Calculated properties

r2SCAN gives Cs2PbZnO4 (I-4) a B_0 of 50 GPa.
In the lab, AgGaTe2 (I-42d) shows a bulk modulus of 35.7 GPa (chalcopyrite). r2SCAN gives AgGaTe2 (I-42d) a B_0 of 46 GPa.
r2SCAN gives Be6P3N (P1, No. 1) a B_0 of 93 GPa.
r2SCAN predicts that GaMgAsPo (R3m, No. 160) has a B_0 of 45 GPa.
In experiments on Cu2V2O7 (phase not stated), the bulk modulus is 64 GPa. r2SCAN+U gives Cu2V2O7 (Fdd2) a B_0 of 80 GPa.
Experimentally, AlTi2N (P63/mmc) has a bulk modulus of 176.3 GPa (ultrasonic pulse echo). r2SCAN gives MAX-phase AlTi2N a B_0 of 168 GPa.
r2SCAN+U predicts that VMg4O5 (R-3m, No. 166) has a B_0 of 170 GPa.
r2SCAN gives sodium beryllate (Na2BeO2) (P2_1/c, No. 14) a B_0 of 62 GPa.
r2SCAN predicts that KSrGeNbO6 (F-43m, No. 216) has a B_0 of 195 GPa.
r2SCAN+rVV10 gives manganese thiocyanate (Mn(SCN)2) (C2/m, No. 12) a B_0 of 23 GPa.
r2SCAN gives Ti5Si3C (P6_3/mcm, No. 193) a B_0 of 161 GPa.
r2SCAN gives Hf4LiB6 (P-6m2, No. 187) a B_0 of 129 GPa.
r2SCAN predicts that TcFe10Cu7O24 (C2/m, No. 12) has a B_0 of 173 GPa.
PBEsol predicts that WMoO6 (Fm-3m) has a B_0 of 222 GPa.
In the lab, AlSb (F-43m) shows a bulk modulus of 58.2 GPa (zincblende). r2SCAN+rVV10 predicts that aluminium antimonide (AlSb) has a B_0 of 57 GPa.
r2SCAN+U predicts that MoBaO3 (P4/mmm, No. 123) has a B_0 of 176 GPa.
r2SCAN predicts that Ga2Fe5Si (I4/mmm, No. 139) has a B_0 of 155 GPa.
In experiments on V3O5 (phase not stated), the bulk modulus is 269 GPa (single crystal, isothermal, linear P-V fit to 5.5 GPa, static compression). r2SCAN+U predicts that trivanadium pentoxide (V3O5) (C2/c, No. 15) has a B_0 of 141 GPa.
r2SCAN+rVV10 gives In3Te4I (C2, No. 5) a B_0 of 20 GPa.
r2SCAN gives VCrMn4Co6B6 (Amm2) a B_0 of 234 GPa.
r2SCAN gives ScCo2H (C2/m) a B_0 of 135 GPa.
r2SCAN predicts that MgAl2S4 (Pmn21) has a B_0 of 41 GPa.
PBEsol predicts that FeB-type titanium monosilicide has a B_0 of 156 GPa.
r2SCAN gives AgBI4 (P-42c, No. 112) a B_0 of 12 GPa.